DFT results

r2SCAN predicts that ordered Ba0.5Sr0.5Sn0.75Si1.25 (Cm, #8) ((001)-plane biaxial strain: -2%) has a lattice constant a of 12.84 Å, a lattice constant b of 4.178 Å, a lattice constant c of 13.37 Å, a density of 4.721 g/cm³, a mean distance to the nearest neighbour of 2.756 Å and a shortest distance from Ba to its first shell of neighbours of 3.139 Å.
PBEsol gives Li8VO6 (R-3, #148) ((0001)-plane biaxial strain: +0.75%) a lattice constant a of 5.352 Å, a lattice constant c of 14.72 Å, a density of 2.761 g/cm³, a mean distance to the nearest neighbour of 1.917 Å, a shortest distance from Li to its first shell of neighbours of 1.881 Å and a longest distance from Li to its first shell of neighbours of 2.465 Å.
PBE predicts that ordered Ga0.5Al1.5BN3 (P3m1, #156) has a lattice constant a of 2.973 Å, a lattice constant c of 14.57 Å, a density of 3.819 g/cm³ and a mean distance to the nearest neighbour of 1.735 Å.
rev-vdW-DF2 predicts that Pb2BiTaO6 (Pmm2, #25) has a lattice constant a of 3.942 Å, a lattice constant b of 7.974 Å, a lattice constant c of 5.395 Å, a density of 8.815 g/cm³, a mean distance to the nearest neighbour of 2.095 Å and a shortest distance from Bi to its first shell of neighbours of 2.235 Å.
PBEsol predicts that ordered Si0.5Sn0.5 (Imm2, #44) (ε_[100] = -1%, uniaxial) has a lattice constant a of 4.177 Å, a lattice constant b of 4.251 Å, a lattice constant c of 30.08 Å, a density of 4.564 g/cm³, a mean distance to the nearest neighbour of 2.554 Å and a shortest distance from Si to its first shell of neighbours of 2.430 Å.
PBE+U gives FeOsO4 (C2/m) a lattice constant a of 9.549 Å, a lattice constant b of 5.767 Å, a lattice constant c of 4.774 Å and a β of the conventional cell of 93.60 °.
PBE gives Ta5VC6 (P-3m1, #164) (ε_[11-20] = -1.5%, uniaxial) a lattice constant a of 3.136 Å, a lattice constant c of 15.37 Å, a density of 13.16 g/cm³, a mean distance to the nearest neighbour of 2.198 Å, a shortest distance from C to its first shell of neighbours of 2.142 Å and a longest distance from C to its first shell of neighbours of 2.242 Å.
PBEsol gives TiMoN2 (P63/mmc) (at 8 GPa) a lattice constant a of 2.808 Å, a lattice constant c of 11.01 Å, a density of 7.589 g/cm³, a mean distance to the nearest neighbour of 2.117 Å, a shortest distance from Mo to its first shell of neighbours of 2.148 Å and a longest distance from Mo to its first shell of neighbours of 2.148 Å.
PBE predicts that Ga3Al3P5As (Pmm2, #25) (ε_[100] = -0.5%, uniaxial) has a lattice constant a of 3.904 Å, a lattice constant b of 11.77 Å, a lattice constant c of 5.544 Å, a density of 3.387 g/cm³, a mean distance to the nearest neighbour of 2.388 Å and a shortest distance from Al to its first shell of neighbours of 2.375 Å.
PBE predicts that PrNi9Si2 (I4_1/amd, #141) has a lattice constant a of 9.820 Å and a lattice constant c of 6.211 Å.
PBEsol gives CaMnSi (P4/nmm) a lattice constant a of 3.902 Å, a lattice constant c of 7.556 Å, a density of 3.554 g/cm³ and a mean distance to the nearest neighbour of 2.571 Å. When it is measured, a = 4.172, c = 7.121 Å (powder, neutron diffraction at low temperature).
PBE gives TiWO5 (I4mm) a lattice constant a of 5.163 Å, a lattice constant c of 9.281 Å, a density of 4.184 g/cm³, a mean distance to the nearest neighbour of 1.856 Å, a shortest distance from Ti to its first shell of neighbours of 1.884 Å and a longest distance from Ti to its first shell of neighbours of 1.901 Å.
LDA predicts that Ba2ScGaO4F2 (I4/mmm) has a lattice constant a of 5.636 Å, a lattice constant c of 8.219 Å, a density of 6.249 g/cm³ and a mean distance to the nearest neighbour of 2.147 Å.
PBE gives WMoO6 (Fm-3m) (-0.5% uniaxial strain along [111]) a lattice constant a of 7.637 Å, a density of 5.604 g/cm³, a mean distance to the nearest neighbour of 1.907 Å, a shortest distance from Mo to its first shell of neighbours of 1.906 Å, a longest distance from Mo to its first shell of neighbours of 1.906 Å and a mean transverse strain of 0.182 %.
PBEsol gives wurtzite CdO (P63mc) (-2% biaxial strain in the (11-20) plane) a lattice constant a of 3.610 Å, a lattice constant c of 5.574 Å, a density of 6.624 g/cm³, a mean distance to the nearest neighbour of 2.183 Å, a shortest distance from Cd to its first shell of neighbours of 2.183 Å and a longest distance from Cd to its first shell of neighbours of 2.219 Å. Experiment gives unstrained CdO (rock-salt, Fm-3m) a density of 8.2 g/cm³.
PBE gives KNbS3 (R3m, #160) (ε_[0001] = +1.5%, uniaxial) a lattice constant a of 6.901 Å, a lattice constant c of 8.836 Å, a density of 3.120 g/cm³, a mean distance to the nearest neighbour of 2.510 Å, a shortest distance from S to its first shell of neighbours of 2.275 Å and a longest distance from S to its first shell of neighbours of 2.275 Å.
PBEsol predicts that Hg3SeTe2 (P-3m1, #164) has a lattice constant a of 4.172 Å, a lattice constant c of 10.24 Å, a density of 10.07 g/cm³ and a mean distance to the nearest neighbour of 2.928 Å.
r2SCAN predicts that A15 vanadium-gallium has a lattice constant a of 4.759 Å, a density of 6.859 g/cm³ and a mean distance to the nearest neighbour of 2.450 Å. When it is measured, a = 4.816 Å (A15) and the density is 6.64 g/cm³ (x-ray lattice parameters).
rVV10 gives WReTe4 (P-6m2) (at 1 GPa) a lattice constant a of 3.637 Å, a lattice constant c of 13.72 Å, a density of 9.297 g/cm³, a mean distance to the nearest neighbour of 2.748 Å and a mean distance from the Te site to its 3 nearest neighbours of 2.748 Å.
PBE gives YRu3SnSi (P-6m2, #187) ((0001)-plane biaxial strain: +2.4%) a lattice constant a of 5.806 Å, a lattice constant c of 3.824 Å, a density of 8.017 g/cm³, a mean distance to the nearest neighbour of 2.641 Å, a shortest distance from Ru to its first shell of neighbours of 2.469 Å and a longest distance from Ru to its first shell of neighbours of 3.101 Å.
r2SCAN gives Ba2FeNbO6 (BFN) (P4/mmm, #123) (remark: not the ground state) a lattice constant a of 4.032 Å, a lattice constant c of 8.267 Å, a density of 6.416 g/cm³ and a mean distance to the nearest neighbour of 2.149 Å.
PBEsol gives Li2MnF6 (lithium hexafluoromanganate(IV)) (P-3m1, #164) a lattice constant a of 8.506 Å, a lattice constant c of 4.390 Å, a density of 3.310 g/cm³, a mean distance to the nearest neighbour of 1.852 Å and a shortest distance from Mn to another atom of 1.808 Å. Measurements on it find a = 8.42, c = 4.59 Å (diffraction).
PBE predicts that C-type yttria has a lattice constant a of 10.66 Å, a density of 4.955 g/cm³, a mean distance to the nearest neighbour of 2.263 Å, a shortest distance from O to its first shell of neighbours of 2.260 Å and a longest distance from O to its first shell of neighbours of 2.345 Å. Measurements on it find a = 10.61 Å (cubic bixbyite, ceramic, 300 K, XRD) and a density of 5.03 g/cm³ (bcc).
PBEsol predicts that Pb2ZnN2 (I4/mmm) (at 5 GPa) has a lattice constant a of 3.756 Å, a density of 10.14 g/cm³, a mean distance to the nearest neighbour of 2.021 Å and a change in volume of -7.311 %.
PBEsol gives ordered Ga0.5Al0.5N (P3m1, #156) (ε_[11-20] = +1%, uniaxial) a lattice constant a of 3.146 Å, a lattice constant c of 5.087 Å, a density of 4.718 g/cm³, a mean distance to the nearest neighbour of 1.910 Å, a shortest distance from Ga to its first shell of neighbours of 1.934 Å and a longest distance from Ga to its first shell of neighbours of 1.961 Å.
PBEsol gives SrAuSi3 (I4mm) (+2.25% biaxial strain in the (001) plane) a lattice constant a of 4.478 Å, a lattice constant c of 9.697 Å, a density of 6.298 g/cm³, a mean distance to the nearest neighbour of 2.659 Å, a shortest distance from Si to its first shell of neighbours of 2.496 Å and a longest distance from Si to its first shell of neighbours of 2.537 Å. Experimentally, unstrained SrAuSi3 (I4mm) has a = 4.409, c = 9.947 Å.
PBEsol predicts that ordered In0.75Ga0.25P0.25Sb0.75 (Pmm2, #25) ((001)-plane biaxial strain: +2.25%) has a lattice constant a of 4.521 Å, a lattice constant b of 4.527 Å, a lattice constant c of 12.21 Å, a density of 5.387 g/cm³, a mean distance to the nearest neighbour of 2.693 Å and a shortest distance from P to its first shell of neighbours of 2.627 Å.
LDA gives rutile GeO2 (P42/mnm) (+0.8% biaxial strain in the (001) plane) a lattice constant a of 4.407 Å, a lattice constant c of 2.849 Å, a density of 6.281 g/cm³, a mean distance to the nearest neighbour of 1.867 Å, a shortest distance from Ge to its first shell of neighbours of 1.867 Å and a longest distance from Ge to its first shell of neighbours of 1.909 Å. When unstrained GeO2 (P42/mnm) is measured, a = 4.396 Å (298 K, X-ray powder diffraction). When unstrained GeO2 (α, tetragonal, P42/mnm) is measured, the density is 6.239 g/cm³ (293 K).
PBEsol predicts that ordered Sc0.6Al0.4N (R-3m, #166) ((0001)-plane biaxial strain: -3%) has a lattice constant a of 2.967 Å, a lattice constant c of 37.55 Å, a density of 4.506 g/cm³, a mean distance to the nearest neighbour of 2.100 Å, a shortest distance from Sc to its first shell of neighbours of 2.167 Å and a longest distance from Sc to its first shell of neighbours of 2.169 Å.
PBE gives Ti2NbVO8 (Cmm2, #35) (ε_[010] = +2.4%, uniaxial) a lattice constant a of 6.582 Å, a lattice constant b of 6.803 Å, a lattice constant c of 5.967 Å, a density of 4.569 g/cm³, a mean distance to the nearest neighbour of 1.925 Å and a shortest distance from O to its first shell of neighbours of 1.879 Å.
PBEsol predicts that tetragonal PTO ((110)-plane biaxial strain: +2%) has a lattice constant a of 3.895 Å, a lattice constant c of 4.274 Å, a density of 7.766 g/cm³, a mean distance to the nearest neighbour of 1.998 Å, a shortest distance from Pb to its first shell of neighbours of 2.499 Å and a longest distance from Pb to its first shell of neighbours of 2.853 Å. In the lab, unstrained PbTiO3 (P4mm) shows a density of 7.9 g/cm³ (single crystal). In the lab, unstrained PbTiO3 (tetragonal perovskite, P4mm) shows a = 3.899, c = 4.153 Å (298 K).
PBEsol predicts that NiMn (P4/mmm) (-1.5% uniaxial strain along [001]) has a lattice constant a of 2.494 Å, a lattice constant c of 3.519 Å, a density of 8.620 g/cm³, a mean distance to the nearest neighbour of 2.491 Å, a shortest distance from Ni to its first shell of neighbours of 2.491 Å and a longest distance from Ni to its first shell of neighbours of 2.494 Å. Experimentally, unstrained NiMn (P4/mmm) has a = 2.61, c = 3.49 Å (diffraction).